We ran revPBE on B2 AlNi (space group Pm$\bar{3}$m, cubic) and found that its formation energy is -0.64 eV atom⁻¹. In experiments on AlNi (Pm-3m), the formation enthalpy is -118 kJ/mol (ordered).
We ran vdW-DF2 on hexagonal ReB$_2$ (space group P6$_3$/mmc, hexagonal) and found that its K$_0$ is 300 GPa. Measurements on it find a bulk modulus of 360 GPa (hexagonal ReB2, synchrotron powder XRD in diamond anvil cell).
When Al$_4$W (space group Cm, monoclinic) is calculated with vdW-DF2, the a-axis lattice constant is 5.349 angstrom, the unit-cell edge length b is 18.118 angstrom, the lattice parameter c is 5.321 angstrom and the angle between the a and c axes is 100.31 deg.
We ran vdW-DF-cx on ScAu (space group Pm-3m) and found that its a-axis lattice constant is 3.359 angstrom. As measured, it has a = 3.369 Å (experimental lattice constant quoted from earlier work).
We ran PBE+D3 on half-Heusler HfNiSn (space group F-43m) and found that its computed E$_g$ (direct) is 1.12 eV.
We ran r²SCAN0 on BaMn2As2 (space group I4/mmm) and found that its formation energy is -1.12 eV atom⁻¹.
We ran PBE+D3 on CoF$_2$ (space group P4$_2$/mnm, tetragonal) (remark: D3 may have made this false) and found that its c$_{33}$ is 187 GPa, its c$_{44}$ is 33.8 GPa and its c$_{66}$ is 82.3 GPa.
When C15 Pt$_2$La (space group Fd$\bar{3}$m, cubic) is calculated with PBE+D3, the formation energy is -1.07 eV atom⁻¹.
We ran rVV10 on ZnGdCsTe$_3$ (space group Cmcm, orthorhombic) (remark: in its own antiferromagnetic order) and found that its magnetic moment per atom is 0.00 Bohr magnetons per atom.
When omeiite (OsAs$_2$) (geometry: r2SCAN) is calculated with an optimally tuned hybrid with spin-orbit coupling, the computed band gap E$_g$ is 0.90 eV. In experiments on OsAs2 (Pnnm), the optical gap is 0.9 eV (300 K, direct).
We ran PET-MAD, harmonic, on a structure that the potential relaxed and DFT didn't on chalcopyrite InCuS$_2$ (space group I$\bar{4}$2d, tetragonal) (remark: without LO-TO splitting) and found that its top zone-centre optical mode is 316 1/cm. In experiments on it, the highest zone-centre phonon is 328 cm⁻¹ (infrared spectroscopy).
When rocksalt KCl is calculated with RPBE, the isotropic shear modulus is 7.83 GPa, the polycrystalline Young's modulus E is 19.5 GPa, the aggregate Poisson's ratio is 0.247, the c$_{11}$ is 26.4 GPa, the c$_{12}$ is 6.1 GPa and the c$_{13}$ is 6.1 GPa. Measurements on it find a shear modulus of 9.6 GPa (polycrystal, 298 K), a Young's modulus of 24.25 GPa (NaCl structure, polycrystal, 298 K, Voigt-Reuss-Hill average of single-crystal constants, from single-crystal elastic constants), a Poisson's ratio of 0.29 (rocksalt), a C11 of 40 GPa (NaCl type, single crystal) and a C12 of 7.1 GPa (NaCl type, single crystal, 298 K).